The (0001) surface of Sr3AlN3 (P63/m) (13.3 Å film) was studied in PBEsol, where its calculated smallest direct gap equals 0.567 eV.

The (010) surface of GeSnO4 (Cmmm) (10.0 Å film) was studied in PBE, where its electron affinity equals 6.35 eV.

Hf substituting for Nb in ScSi2NbO8 (I-4m2) (1 in 4) was studied in PET-OMat-S (machine-learned potential), where its substitution energy equals -1.97 eV.

Within PBE, the (110) facet of CsCl-type MgPd (film thickness 9.0 Å) is found to have a density of states within about 0.2 eV of the Fermi level of 0.426 states/eV per atom.

Within CHGNet 0.3.0 (machine-learned potential), CsRb3Cl4 (Pm-3m) is found to have a volume of 39.3 Å³ per atom.

Within MACE-MPA-0+D3(BJ) (machine-learned potential), a nanosheet of ordered Hf0.6Zr0.4S2 (C2/m, #12) (2L) is found to have a cleavage energy of 0.39 J/m².

The (10-10) facet of gallium mononitride (film thickness 8.3 Å) was studied in PBE, where its ionization potential equals 5.69 eV. Experimentally, GaN (P63mc) has an ionisation energy of 7.5 eV (p-type; sum of electron affinity and band gap).

AlGa3N4 (P-43m) was studied in PBEsol+D3(BJ)-ATM, where its mean electronic relative permittivity equals 5.506.

The (100) surface of monoclinic CoGe (C2/m) (11.6 Å film) was studied in PBE, where its density of states within about 0.2 eV of the Fermi level equals 0.750 states/eV per atom.

Within PBE, the (001) surface of rutile VO2 (P42/mnm) (4.3 Å film) is found to have a density of states within about 0.2 eV of the Fermi level of 0.363 states/eV per atom, a spin polarisation near the Fermi level of 98.80 % and a largest spin moment on one atom of 0.631 μB.

Within LDA, BiSbSe2Te (R3m, #160) (remark: doubtful: the gap is so narrow that the bands may be inverted) is found to have a hole mass (harmonic mean over directions) of 0.111 m_e.

Within PET-MAD-S 1.6 (machine-learned potential), the (11-20) facet of CuAl (R-3m, #166) (film thickness 8.2 Å) is found to have a surface energy of 1.39 J/m².

Within PBE, TiW (Cmmm, #65) is found to have a density of states within about 0.2 eV of the Fermi level of 1.351 states/eV per atom and a mean Fermi velocity of 4.164 10⁵ m/s.

Within MACE-MPA-0 (machine-learned potential), a neutral Br-on-Pb antisite in CsPbBr3 (I4/mcm) (30-atom cell, from the pure elements) is found to have a defect formation energy of 3.34 eV.

Within PBEsol, a neutral Si-site vacancy in HfTaSi2 (R-3m, #166) (28-atom simulation cell, with respect to the elemental phases) is found to have a defect formation energy of 1.80 eV.

A nanosheet of beta-gallium monosulfide (P6_3/mmc, #194) (2L) was studied in HSE06@PBE, where its calculated band gap equals 2.83 eV. As measured, GaS (2H hexagonal, P63/mmc) has a band gap of 2.7 eV (few layers, 5 layers, spectroscopic imaging ellipsometry).

vacancy-ordered double perovskite rubidium hexachlorostannate(IV) was studied in PBEsol, where its density equals 3.249 g/cm³, its mean distance to the nearest neighbour equals 2.695 Å, its lattice constant a equals 10.09 Å and its mean distance from Cl to its nearest neighbour equals 2.445 Å. In the lab, Rb2SnCl6 (Fm-3m) shows a = 10.02 Å (single crystal, 105 K, single-crystal X-ray diffraction).

Within SevenNet-0 (machine-learned potential), Ca2ZrRuO6 (I4/m) is found to have a volume of 12.7 Å³ per atom.

The (11-20) facet of InGa2P3 (P3m1, #156) (film thickness 7.9 Å) was studied in PBEsol+D3 (remark: doubtful: it includes the strain energy of another functional's geometry), where its surface energy equals 0.91 J/m².

Within MACE-MPA-0+D3(BJ) (machine-learned potential), ordered HfSi0.75Ge0.25O4 (P-43m, #215) is found to have a shear modulus (Hill average) of 18.93 GPa, a Young's modulus (Hill average) of 53.55 GPa, a highest zone-centre vibration of the computed cell of 1020 cm⁻¹, an energy of mixing from HfSiO4 and HfGeO4 in the F-43m structure of 1.242 meV/atom, a Poisson's ratio (Hill average) of 0.415 and a longitudinal speed of sound in a polycrystal of 6.295 km/s.

The (010) facet of ordered W0.6Mo0.4 (Fmmm, #69) (film thickness 8.9 Å) was studied in LDA (remark: doubtful: it includes the strain energy of another functional's geometry), where its surface energy equals 3.66 J/m².

Within PBEsol, HfSc3N4 (Pm-3m, #221) is found to have a transverse speed of sound in a polycrystal of 5.169 km/s and an elastic Debye temperature of 759.8 K.

Within PET-OMAD-S (machine-learned potential), Bi on the Si site (site 2 of 2) in ordered Si0.5Ge0.5 (I2_12_12_1, #24) (substitution level 1/16) is found to have a substitution energy of 1.35 eV.

The (0001) surface of α-quartz GeO2 (P3221) (9.6 Å film) was studied in rev-vdW-DF2, where its calculated band gap equals 3.26 eV. In the lab, bulk GeO2 (hexagonal, quartz type, P3121) shows a band gap of 6.6 eV.